r2SCAN+U predicts that Li3MgMnAl3O8 in R-3m has a largest atomic magnetic moment of 4.17 μB, a saturation magnetization of 0.00 T and an energy advantage of parallel spin alignment over the best alternative arrangement of -4 meV per magnetic atom.

PBEsol gives the (10-13) surface plane of Hf2Ru in P-3m1 a surface energy γ of 1.74 J/m2.

r2SCAN+rVV10 gives K9Sb3H5Br in P1 an enthalpy of formation of -0.56 eV per atom.

r2SCAN predicts that NiZr2Te4 in P-1 has a net magnetization of 0.00 μ_B/atom.

r2SCAN predicts that the (0001) surface plane of Mg2Ta2Mo3Si2N10 in R3m has a work function φ of 5.52 eV.

HSE06, of the electrons alone, at long wavelengths gives PZT 50/50 (Pb2ZrTiO6) in P4mm a birefringence Δn of 0.046 and a real part of the refractive index of 2.306. In experiments on PbZr0.5Ti0.5O3 (alloy, P4mm), the refractive index is 2.54 (film, ellipsometry at 633 nm).

r2SCAN gives Sc3Ni in Pnma a mass per unit volume of 3.92 g/cm3, an energy above the convex hull of competing phases of -5 meV per atom, a cohesive energy (E_coh) of 4.44 eV per atom and a DOS(E_F) of 1.08 per eV per atom.

r2SCAN gives La2SiO2N2 in Pnma an enthalpy of formation of -2.50 eV per atom.